Q: What does evGW0@r2SCAN give for S (Pnnm)?
A: The calculated E_g^dir is 4.084 eV.

Task: estimate the HSE06 hybrid DFT result for K2SrCd2Te4 (C2/m).
Answer: calculated E_g^dir 2.118 eV

Q: What does HSE06 hybrid DFT give for RbGaHf₂O₆ (P4/mmm, No. 123)?
A: The calculated E_g^dir is 3.514 eV.

Q: What does DFT-LDA give for CdMg₇S₆Se₂ (P3m1, No. 156)?
A: The calculated E_g^dir is 2.138 eV.

Q: What does HSE06+D3 give for CO₂ (Pa3̄, No. 205) (3 GPa)?
A: The calculated E_g^dir is 8.863 eV and the reciprocal of the direction-averaged inverse hole effective mass is 3.572 mₑ.

Q: What does HSE06+D3(BJ) give for CH₇N₇O₄ (Pc, No. 7) (+3.6% (001) biaxial strain)?
A: The calculated E_g^dir is 4.044 eV.

Task: estimate the HSE06 hybrid DFT result for InGaPAs (Pmm2) (-1.6% biaxial strain in the (001) plane).
Answer: calculated E_g^dir 1.183 eV, E_strain 4.416 meV atom⁻¹ and average of the two in-plane principal stresses (tension taken as positive) -1.866 GPa

Task: estimate the HSE12s result for PbSnO₃ (R3̄, No. 148).
Answer: calculated E_g^dir 4.403 eV
When PbSnO3 (Fd-3m) is measured, the band gap is 2.8 eV (powder, UV-vis diffuse reflectance).